C6H8N2O2 (P21/c, No. 14), pressure: 4.5 GPa
functional: DD-PBE0
calculated band gap: 3.9 eV

AgAsCsRb (P21/m, No. 11), constrained to the CsRbAgSb lattice
functional: rSCAN
mean electron effective mass: 0.25 m_e

GaNV6 (R-3, No. 148)
functional: DFT (r2SCAN)
density of states within about 0.2 eV of the Fermi level: 0.913 states/eV per atom

IrMnPtTi (Pmmm, No. 47)
functional: DFT (PBEsol)
calculated band gap: 0.0 eV

BaS3V (Pm-3m, No. 221), pressure: 4 GPa
functional: DFT (LDA)
remark: doubtful
largest spin moment on one atom: 0.281 μB

V7Cr (I4/mmm)
functional: r²SCAN-L
density of states within about 0.2 eV of the Fermi level: 1.642 states/eV per atom

Br12CrCs4Ge (R-3m, No. 166), ε_[0001] = +3%, uniaxial
functional: DFT (LDA)
net magnetic moment: 0.1 μB/atom

O4Te3U4 (I4/mmm, No. 139), ε_[001] = +1.5%, uniaxial
functional: hybrid DFT (HSE06)
net magnetic moment: 0.9 μB/atom

α-O2Pb, ε_[001] = -1.6%, uniaxial
functional: hybrid DFT (HSE06)
calculated smallest direct gap: 0.292 eV

beta-CrPO4 (Cmcm), spins alternating (001) planes
functional: WC
largest spin moment on one atom: 2.305 μB
experiment: CrPO4 (Cmcm): ordered moment 2.55 μB (for Cr, give or take 0.1, at 5 K, by neutron diffraction, on a powder)

GeRh4TiZn2 (P4/mmm, No. 123), biaxially strained by -2% in the (001) plane
functional: DFT (r2SCAN)
remark: doubtful
energy relative to the unstrained cell: 7.153 meV/atom

Cu2O3Sr (Pmmn, No. 59), (010) in-plane biaxial strain of +1.6%, no out-of-plane cell relaxation
functional: DFT (LDA)
density of states within about 0.4 eV of the Fermi level: 0.306 states/eV per atom
energy relative to the unstrained cell: 4.948 meV/atom
mean in-plane stress, positive in tension: 3.705 GPa

Cu2HfSSe2 (C2/m, No. 12), ε_[010] = +1.2%, uniaxial
functional: hybrid DFT (HSE06)
lattice constant a: 18.76 Å
lattice constant b: 3.865 Å
lattice constant c: 6.803 Å
density: 6.700 g/cm³
mean distance to the nearest neighbour: 2.407 Å
shortest distance from Se to its first shell of neighbours: 2.406 Å

rock-salt InN, pressure: 1 GPa
functional: hybrid DFT (HSE06)
calculated smallest direct gap: 2.043 eV
experiment: InN (P63mc) at ambient pressure: band gap 0.7 eV (photoluminescence)

Ag7Mo (I4/mmm, No. 139)
functional: DFT (r2SCAN)
remark: not the ground state
bulk modulus: 100 GPa

AgCu12Ge2Ni (Imm2, No. 44)
functional: N12
calculated band gap: 0.0 eV

K3P2PbRb (R3m, No. 160)
functional: DFT (PBEsol)
volume: 38 Å³/atom

InN4ScY2 (I-4m2, No. 119)
functional: GAM
calculated band gap: 0.7 eV

Co3Cu5Ti8 (P4mm, No. 99)
functional: DFT (PBEsol)
density of states within about 0.4 eV of the Fermi level: 0.985 states/eV per atom
spin polarisation near the Fermi level: -6.49 %
largest spin moment on one atom: 0.672 μB

AgCr2S4 (Fd-3m, No. 227), AFM ↑↑↓↓
functional: AM05
net magnetic moment: 0.0 μB/atom

Mo2NbTa (Pmmm, No. 47)
functional: MACE-MPA-0 (machine-learned potential)
formation energy: -0.1 eV/atom

GeO4Ti (I-4m2, No. 119)
functional: DFT (r2SCAN)
volume: 11 Å³/atom

AlBaCu2 (R-3m, No. 166)
functional: WC
density of states within about 0.2 eV of the Fermi level: 0.546 states/eV per atom
mean Fermi velocity: 5.406 10⁵ m/s

BaCrS2 (P4/nmm), spins up-down-up-down
functional: AM05
largest spin moment on one atom: 3.057 μB
energy relative to the parallel start: -9.702 meV per Cr atom